First-principles data

With PBE+D3(BJ), we obtain for ordered Sc2S0.5Se0.5Te2 [C2/m] a volume of 25 Å³ per atom.
With PET-OMat-S (machine-learned potential), we obtain for ordered Re3Si0.5Ge0.5C [P4/mmm] a volume of 14 Å³ per atom.
With DFT-PBEsol, we obtain for HfZr2GeO8 [Cm] a volume of 13 Å³ per atom.
With PET-MAD-S 1.6 (machine-learned potential), we obtain for LiCuHBr [R3m] a volume of 17 Å³ per atom.
With PET-OMat-S (machine-learned potential), we obtain for Li2CuW2O8 [P-1] (uniaxial [100] strain of -3%) a volume of 11 Å³ per atom. When unstrained Li2CuW2O8 (P-1) is measured, the volume is 10.64 Å³/atom (diffraction).
With PBE+D3(BJ), we obtain for ordered Sb2S1.5Te1.5 [C2/m] a volume of 28 Å³ per atom.
Calculations on PbSi3CGe3 [R3m] (under an applied pressure of 3 GPa) with MACE-MPA-0 (machine-learned potential) (remark: doubtful: it relaxed to a cell whose proportions differ from the given one's by over 8%) yield a volume of 19 Å³ per atom.
With DFT-PBEsol, we obtain for tetragonal ZrOS [P4/nmm] (uniaxial [110] strain of -3%) a volume of 13 Å³ per atom. Experimentally, unstrained ZrOS (P213) has a volume of 15.40 Å³/atom (diffraction).
With DFT-PBE, we obtain for FeNi2O4 [Fd-3m] (remark: doubtful) a volume of 10 Å³ per atom.
Calculations on CuSbS2 [R3m] with DFT-PBE yield a volume of 23 Å³ per atom. As measured, CuSbS2 (Pnma) has a volume of 20.70 Å³/atom (diffraction).
With PET-OMat-S (machine-learned potential), we obtain for CGe2Si7 [R3m] a volume of 19 Å³ per atom.
With PET-MAD-S 1.6 (machine-learned potential), we obtain for ordered Zr0.5Hf0.5Si [P21/m] a volume of 17 Å³ per atom.